Simulation summary

LDA+SOC gives a freestanding sheet of MoReS4 (in-plane strain: -1.6%, biaxial) a work function φ of 4.8 eV.
DFT (PBEsol) predicts that PbGe3Se2Te2 in C2/m, no. 12 has a heat of formation of -0.2 eV per atom.
DFT-LDA gives a freestanding sheet of ScSbSeSTe (in-plane strain: +1%, biaxial) (remark: doubtful) a CBM depth below vacuum of 5.0 eV.
HSE06@PBE gives HfWO5 in I4mm, no. 107 (P = 4 GPa) a calculated bandgap energy of 3.4 eV.
HSE06@PBE predicts that gamma-Si3N4 in Fd-3m has a calculated bandgap energy of 4.7 eV. Experimentally, it has a band gap of 5.05 eV (γ, spinel).
GFN1-xTB (tight binding) gives Ga4AlP2As3 in R3m, no. 160 a mean atomic volume of 23 Å3/atom.
DFT (PBEsol) gives ZrMoN2 in P-3m1 (+1% biaxial strain in the (0001) plane) a total energy per atom referenced to zero strain of 3.371 meV atom⁻¹ and a direction-averaged in-plane stress σ_ip (positive for tension) of 5.271 GPa.
MACE-MPA-0 (machine-learned potential) predicts that Sn2Ge3Te5 in C2/m, no. 12 (biaxially strained by +0.5% in the (001) plane) has a mean atomic volume of 29 Å3/atom.
DFT (PBEsol) gives SnPtS2Se2 in Imm2, no. 44 a mean atomic volume of 24 Å3/atom.
GFN1-xTB (tight binding) gives Ti in P6/mmm (-0.5% uniaxial strain along [11-20]) a mean atomic volume of 18 Å3/atom. In experiments on unstrained Ti (P63/mmc), the volume is 17.66 Å³/atom (diffraction).
MACE-MPA-0 (machine-learned potential) gives SnHg3Hf4O12 in Im-3 a polycrystalline longitudinal sound velocity of 4.987 km s⁻¹, an aggregate shear-wave velocity V_S of 2.416 km s⁻¹ and a θ_D from elastic constants of 340.5 K.
DFT (PBEsol) gives La3Ti2N3O4 in I-4m2, no. 119 (biaxially strained by -1.5% in the (001) plane) an out-of-plane strain ε_⊥ for the (001) orientation of 1.433 %.
PBE+D3(BJ) predicts that WSeS (tungsten sulfide selenide) in P-6m2, no. 187 has a mean atomic volume of 19 Å3/atom.
DFT-LDA predicts that Hf3Co3Ge2Si in P-6, no. 174 (remark: doubtful: it includes the strain energy of another functional's geometry) has a heat of formation of -0.8 eV per atom.
MACE-MPA-0 (machine-learned potential) gives TaSiCSn in P3m1 a heat of formation of 0.2 eV per atom.
DFT-LDA predicts that Mg2ZnN2 in I4/mmm (remark: doubtful: it includes the strain energy of another functional's geometry) has a heat of formation of -0.7 eV per atom.